Simulation summary

Crystal; Symmetry; System; observed; Method; Remark; Result
CsSbP2; Fd-3m, no. 227; -; -; SevenNet-l3i5 (machine-learned potential); -; volume 42.9 Å³/atom
Ta2NbMoC4; C2/m, no. 12; biaxial ε_∥ = -1.5%, (100) plane; -; PBEsol; -; "unit-cell parameter a 10.46 Å; b-axis length 3.071 Å; unit-cell edge length c 5.342 Å; crystal density 11.76 g/cm3; mean nearest-neighbour distance 2.181 Å; distance from molybdenum to the closest atom in its first coordination shell 2.194 Å"
Zn2SSe; P-6m2, no. 187; under an applied pressure of 4 GPa; -; SevenNet-0 (machine-learned potential); -; volume 17.3 Å³/atom
WMoO6; Imma, no. 74; +1% (100) biaxial strain, out-of-plane dimension fixed; -; r2SCAN; -; "E_strained − E_unstrained 2.981 meV/atom; avg. in-plane stress (+ = tension) 3.725 GPa"
Mg2PCl; P-4m2, no. 115; in the Co2PCl lattice; -; PBE; -; "mean nearest-neighbour distance 2.252 Å; average distance from the Mg site to its 4 nearest neighbors 2.260 Å"
Ga3AlAs4; P3m1, no. 156; -; Ga0.75Al0.25As (alloy, F-43m): band gap 1.81 eV (film, 300 K, direct, reflectivity); HSE06@PBE; -; computed lowest direct bandgap 1.384 eV
Cr13In6Ga7; R-3m; -; -; PBE; -; maximum spin magnetic moment on a single atom 2.470 Bohr magnetons
AgCuAl2; Pmm2; +4.5% uniaxial strain along [001]; -; LAK; -; "mean density of states in a window of roughly ±0.2 eV centred on E_F 0.238 states/eV per atom; average Fermi velocity 8.688 10⁵ m/s"
MoSSe; P-6m2, no. 187; biaxial ε_∥ = +2%, (0001) plane; -; PBE0; -; computed lowest direct bandgap 1.701 eV
InGa3Al2P6; Cm, no. 8; -; -; PET-MAD-S 1.6 (machine-learned potential); -; volume 21.2 Å³/atom
RbPb2O6I; Fm-3m, no. 225; -; -; HSE06@PBE; -; computed E_g 3.41 eV
Re2MnO6; P4_2/mnm, no. 136; -; -; PBE+U; -; formation enthalpy -1.97 eV per atom
In2SbCl; Pmn2_1, no. 31; -2% axial strain in the [010] direction; -; PBEsol; -; volume 28.5 Å³/atom
Ti8C5; R-3m, no. 166; -; -; GFN1-xTB (tight binding); -; volume 11.8 Å³/atom
InGaS2; P-6m2, no. 187; -; -; PBE+D3(BJ); doubtful; Poisson's ratio (Voigt–Reuss–Hill average) 0.254
W2Mo; P-3m1, no. 164; biaxial ε_∥ = +0.75%, (0001) plane; -; EAM (force field); -; "E_strained − E_unstrained 2.882 meV/atom; avg. in-plane stress (+ = tension) 3.852 GPa"
Co4SiGe3; R3; +2% biaxial strain in the (0001) plane; -; PET-OMat-S (machine-learned potential); -; volume 12.4 Å³/atom
In3As2Sb; I-4m2, no. 119; -; -; LDA; -; formation enthalpy -0.16 eV per atom
Ge3Si; P-6m2, no. 187; uniaxial [0001] strain of +2%, laterally clamped; -; PBE; without LO-TO splitting; top zone-centre optical mode 422 cm⁻¹
ThCo2Ge2; P4/nmm; spins ferromagnetic; -; LDA; doubtful; total magnetic moment per atom 0.01 Bohr magnetons per atom
TiN; -; -; shear modulus 173 GPa (Brillouin scattering), Young's modulus 350 GPa, C11 625 GPa (cubic), C12 165 GPa (cubic); LDA; -; "mean density of states in a window of roughly ±0.2 eV centred on E_F 0.394 states/eV per atom; average Fermi velocity 7.432 10⁵ m/s; Voigt–Reuss–Hill shear modulus 215.9 GPa; Hill-averaged Young's modulus 529.0 GPa; C11 698.3 GPa; C12 132.4 GPa"
AgNbS3; R3, no. 146; R3-ordered, unlike-pair fraction 50%; -; PBE; doubtful: it includes the strain energy of another functional's geometry; E − E(R3c ordering) -41.89 meV/atom
SrIn2As2; P6_3/mmc, no. 194; -2.4% axial strain in the [11-20] direction; unstrained SrIn2As2 (hexagonal EuIn2P2 type, P63/mmc): a = 4.222, c = 18.11 Å (single crystal, 200 K, single-crystal X-ray diffraction); r2SCAN; -; "unit-cell parameter a 4.244 Å; unit-cell edge length c 18.33 Å; crystal density 5.506 g/cm3; mean nearest-neighbour distance 2.788 Å; distance from indium to the closest atom in its first coordination shell 2.700 Å; longest In–neighbour distance in the first coordination sphere 2.791 Å"
Zn6SeTe5; Cmmm, no. 65; -; -; PET-MAD-S 1.6 (machine-learned potential); -; B_0 53 GPa